Calculated properties

## orthorhombic ZnMnGeO4 (Pnma)
DFT-HSE06 results
ω_max(Γ) in HSE06 without LO-TO splitting: 783 cm⁻¹
IR intensity of the strongest mode (HSE06): 553 km/mol per formula unit
total IR intensity per unit volume (HSE06): 46.38 km/mol per Å³
fraction of the total IR intensity in the strongest line (HSE06): 14 %

## tetragonal GaAlSb2 (P-4m2)
DFT-HSE06 results
ω_max(Γ) in HSE06 without LO-TO splitting: 333 cm⁻¹
IR intensity of the strongest mode (HSE06): 306 km/mol per formula unit
total IR intensity per unit volume (HSE06): 5.64 km/mol per Å³
fraction of the total IR intensity in the strongest line (HSE06): 47 %
wavenumber of the most intense infrared band calculated with HSE06: 314 cm⁻¹

## cubic K3SbS4 (potassium thioantimonate) (I-43m)
DFT-HSE06 results
ω_max(Γ) in HSE06 without LO-TO splitting: 371 cm⁻¹
HSE06 differential Raman cross section per unit volume of the most intense peak between 150 and 450 cm⁻¹: 674.9 10⁻⁹ per cm and steradian
HSE06-calculated total Raman efficiency S_tot in the 150–450 cm⁻¹ window without LO lines: 1187.5 10⁻⁹ per cm and steradian
integrated intensity of the strongest Raman peak between 150 and 450 cm⁻¹ relative to the whole spectrum (HSE06): 52 %
position of the strongest Raman peak between 150 and 450 cm⁻¹ (HSE06): 358 cm⁻¹
experiment: K3SbS4 (Cmc21): highest zone-centre phonon 390 cm⁻¹ (powder, Raman)

## stannite copper zinc germanium sulfide
DFT-HSE06 results
ω_max(Γ) in HSE06 without LO-TO splitting: 388 cm⁻¹
IR intensity of the strongest mode (HSE06): 538 km/mol per formula unit
total IR intensity per unit volume (HSE06): 11.36 km/mol per Å³
fraction of the total IR intensity in the strongest line (HSE06): 31 %
wavenumber of the most intense infrared band calculated with HSE06: 372 cm⁻¹

## cubic Sm2Mn2O7 (Fd-3m)
DFT-HSE06 results
ω_max(Γ) in HSE06 without LO-TO splitting: 687 cm⁻¹